Relaxed structures from a DFT study of In2O3 (Ia-3) with Bi on 3.12% of the In sites (9.5×10²⁰ cm⁻³); periodic array of neutral dopants, site beside 6 O, at the undoped r2SCAN lattice

They can include metastable forms, forms that only their symmetry keeps from distorting, and reference structures, such as a clean host or a free molecule. Many lattices were held, and may come from another functional.

A doped cell (1 Bi, 31 In and 48 O atoms), relaxed in r2SCAN on the undoped crystal's lattice:
80
Lattice="10.1568 0 0 0 10.1568 0 0 0 10.1568" pbc="T T T"
In 0.004 0.003 0
In 5.083 0.011 0.003
In 7.622 2.186 0.015
In 0.025 5.102 0.023
In 5.034 5.104 0.033
In 7.6 7.317 0.046
In 2.535 7.975 0.009
O 6.497 3.75 0.944
O 3.655 1.345 0.966
O 1.433 6.43 0.987
O 8.739 8.831 0.985
O 9.196 1.418 1.342
O 0.98 3.657 1.342
O 4.115 8.738 1.345
O 6.424 0.971 1.429
O 3.731 4.109 1.432
O 8.813 6.06 1.437
O 6.043 6.51 1.375
O 1.342 9.193 1.427
In 5.078 2.536 2.18
In 0.005 7.623 2.206
In 2.888 0 2.539
In 7.968 0 2.539
In 2.194 5.078 2.539
In 7.274 5.078 2.539
In 0.005 2.534 2.872
In 5.078 7.62 2.898
O 8.813 4.097 3.641
O 3.731 6.048 3.647
O 6.424 9.185 3.65
O 1.342 0.963 3.651
O 4.115 1.419 3.734
O 6.043 3.647 3.704
O 0.98 6.5 3.736
O 9.196 8.739 3.737
O 8.739 1.325 4.094
O 1.433 3.726 4.092
O 6.497 6.407 4.134
O 3.655 8.811 4.112
In 7.6 2.84 5.033
In 5.034 5.053 5.045
In 2.535 2.181 5.069
In 0.025 5.055 5.056
In 2.539 7.269 5.083
In 7.622 7.971 5.064
In 5.083 10.145 5.076
In 0.004 10.154 5.079
O 6.503 1.314 6.041
O 3.608 3.728 6.047
O 8.814 6.463 5.972
O 1.437 8.815 6.045
O 0.987 1.403 6.421
O 9.221 3.556 6.351
O 6.333 4.033 6.42
O 4.11 6.493 6.419
O 6.052 8.719 6.422
O 3.74 0.951 6.494
O 1.338 6.04 6.504
O 8.819 9.191 6.502
In 5.043 2.511 7.271
In 0.025 7.639 7.274
In 2.203 0 7.618
In 7.279 0 7.618
In 2.876 5.078 7.618
Bi 7.929 5.078 7.618
In 0.025 2.517 7.961
In 5.043 7.646 7.964
O 8.819 0.966 8.733
O 1.338 4.116 8.731
O 3.74 9.205 8.741
O 6.052 1.438 8.813
O 4.11 3.663 8.816
O 6.333 6.124 8.815
O 0.987 8.753 8.815
O 9.221 6.601 8.884
O 1.437 1.342 9.191
O 3.608 6.429 9.188
O 6.503 8.843 9.194
O 8.814 3.693 9.263
In 2.539 2.888 10.152

A doped cell (1 Bi, 31 In and 48 O atoms), relaxed in r2SCAN on the undoped crystal's lattice:
80
Lattice="10.1568 0 0 0 10.1568 0 0 0 10.1568" pbc="T T T"
In 0.001 5.078 0.001
In 5.078 5.076 0
In 7.598 7.257 0.013
In 2.584 7.915 0.028
In 5.079 10.155 0.001
O 3.627 1.327 0.971
O 6.483 3.746 0.971
O 1.422 6.391 0.978
O 8.639 8.764 1.088
O 0.971 3.625 1.329
O 4.134 8.726 1.345
O 6.391 0.976 1.421
O 9.078 1.509 1.385
O 3.736 4.104 1.421
O 8.813 6.019 1.43
O 6.038 6.488 1.35
O 1.383 9.081 1.507
In 5.064 2.535 2.195
In 10.128 7.573 2.242
In 2.195 5.063 2.536
In 7.266 5.07 2.546
In 7.916 0.027 2.584
In 2.895 10.144 2.557
In 10.144 2.556 2.895
In 5.085 7.61 2.891
O 1.328 0.969 3.627
O 4.105 1.42 3.736
O 6.04 3.65 3.736
O 8.807 4.116 3.666
O 3.736 6.039 3.652
O 0.971 6.482 3.747
O 6.409 9.184 3.674
O 9.181 8.734 3.769
O 8.727 1.343 4.136
O 1.421 3.735 4.106
O 6.506 6.419 4.117
O 3.666 8.806 4.117
In 5.077 -0.001 5.077
In 2.536 2.194 5.064
In 7.611 2.89 5.085
In 0 5.077 5.078
In 5.079 5.077 5.079
In 2.546 7.265 5.072
In 7.621 7.96 5.093
In 0 10.156 5.08
O 6.488 1.349 6.037
O 3.652 3.735 6.04
O 1.43 8.811 6.021
O 8.735 6.418 6.051
O 0.978 1.42 6.392
O 9.186 3.673 6.41
O 4.117 6.504 6.421
O 6.05 8.735 6.419
O 3.747 0.969 6.483
O 6.421 4.115 6.506
O 1.35 6.037 6.489
O 8.828 9.184 6.533
In 5.071 2.544 7.266
In 0.013 7.596 7.259
In 7.258 0.013 7.597
In 2.891 5.084 7.611
In 7.962 5.092 7.621
In 2.242 10.126 7.574
In 0.029 2.583 7.916
In 5.093 7.62 7.962
O 8.764 1.089 8.636
O 1.345 4.133 8.728
O 6.42 6.05 8.736
O 3.769 9.18 8.736
O 6.019 1.429 8.812
O 4.117 3.665 8.807
O 9.186 6.531 8.829
O 1.086 8.638 8.767
O 1.51 1.383 9.08
O 8.736 3.769 9.182
O 3.674 6.408 9.186
O 6.533 8.828 9.186
In 7.574 2.241 10.127
In 2.557 2.894 10.145
Bi 10.149 10.149 10.149
